Simulation summary

monoclinic La2GdLuO6 (lanthanum gadolinium lutetium oxide) (P2_1/c, monoclinic) was studied in r2SCAN, where its V/N equals 15 Å³ per atom.
tetragonal SrRu2Si2 (strontium ruthenium silicide) (I4/mmm, tetragonal) was studied in PBE, where its V/N equals 18 Å³ per atom.
Within PBEsol, orthorhombic Tl2U2O7 (thallium uranium oxide) (Imma, orthorhombic) is found to have a V/N of 17 Å³ per atom.
Experimentally, KHF2 (I4/mcm) has a volume of 13.68 Å³/atom (diffraction). Within r2SCAN, KHF2 (Pnnm) is found to have a V/N of 16 Å³ per atom.
As measured, LiIrAl2 (Fm-3m) has a volume of 13.54 Å³/atom (diffraction). Within PBE, cubic Li-Ir-Al compound LiIrAl2 (Fm-3m, cubic) is found to have a V/N of 14 Å³ per atom.
In experiments on NaSbO3 (Fd-3m), the volume is 13.27 Å³/atom (diffraction). cubic sodium metaantimonate (Fd-3m, cubic) was studied in r2SCAN, where its V/N equals 14 Å³ per atom.
orthorhombic CdP2H6Br2 (Cmcm, orthorhombic) was studied in r2SCAN+D4, where its V/N equals 17 Å³ per atom.
tetragonal KMg2InCl6 (potassium magnesium indium chloride) (P4/mmm, tetragonal) was studied in r2SCAN+rVV10, where its V/N equals 24 Å³ per atom.
Within r2SCAN, monoclinic gallium antimonate (P2/c, monoclinic) is found to have a V/N of 11 Å³ per atom.
Measurements on Ca5Si2N6 (C2/m) find a volume of 14.34 Å³/atom (293 K, diffraction). Within r2SCAN, monoclinic Ca5Si2N6 (C2/c, monoclinic) is found to have a V/N of 14 Å³ per atom.
CsGdO2 (R-3m) was studied in r2SCAN, where its V/N equals 19 Å³ per atom.
SrCoN (Cmcm) was studied in r2SCAN+rVV10, where its V/N equals 18 Å³ per atom.
trigonal yttrium oxyselenide (P-3m1, trigonal) was studied in r2SCAN, where its V/N equals 17 Å³ per atom.
tetragonal LiPbF3 (lithium lead fluoride) (P4mm, tetragonal) was studied in r2SCAN, where its V/N equals 12 Å³ per atom.
Within r2SCAN, KHg2-type SrAl2 is found to have a V/N of 25 Å³ per atom.
cubic Ba2CaTeO6 (Fm-3m, cubic) was studied in r2SCAN, where its V/N equals 15 Å³ per atom.
hexagonal YAuS2 (yttrium gold sulfide) (P6_3/mmc, hexagonal) was studied in r2SCAN+rVV10, where its V/N equals 26 Å³ per atom.
BiAlO3 (R-3) was studied in r2SCAN+D4, where its V/N equals 14 Å³ per atom.
Within rev-vdW-DF2, Ba2IrI2 (R-3m) is found to have a V/N of 42 Å³ per atom.
tetragonal SrBe2H6 (strontium beryllium hydride) (I4/mmm, tetragonal) was studied in r2SCAN, where its V/N equals 11 Å³ per atom.
Within r2SCAN+rVV10, monoclinic ZrTaTe4 (zirconium tantalum telluride) (Cm, monoclinic) is found to have a V/N of 29 Å³ per atom.
Within r2SCAN, Sr3ThN3 (Pm-3m) is found to have a V/N of 21 Å³ per atom.
tetragonal SrCdSnS4 (strontium cadmium tin sulfide) (I-4, tetragonal) was studied in r2SCAN, where its V/N equals 26 Å³ per atom.
La2Ru2Al (Immm) was studied in r2SCAN, where its V/N equals 22 Å³ per atom.
KBa2Pt (P3m1) was studied in r2SCAN+rVV10, where its V/N equals 53 Å³ per atom.
Within r2SCAN, rhombohedral Cs-Pt-Tl compound Cs2Pt3Tl5 (R-3m, rhombohedral) (spin-restricted) is found to have a V/N of 41 Å³ per atom.
cubic calcium thiosilicate (Fd-3m, cubic) was studied in r2SCAN, where its V/N equals 22 Å³ per atom.
Within r2SCAN+U, rhombohedral La2CeO4S (R-3m, rhombohedral) is found to have a V/N of 17 Å³ per atom.
Within r2SCAN, orthorhombic LaPtGe2 (lanthanum platinum germanide) (Immm, orthorhombic) is found to have a V/N of 21 Å³ per atom.
BaY3In4 (P4/mmm) was studied in PBE, where its V/N equals 29 Å³ per atom.
Within r2SCAN, trigonal PdAuSb2 (palladium gold antimonide) (P-3m1, trigonal) is found to have a V/N of 22 Å³ per atom.
orthorhombic LaYNiI (lanthanum yttrium nickel iodide) (Pnma, orthorhombic) was studied in r2SCAN+rVV10, where its V/N equals 28 Å³ per atom.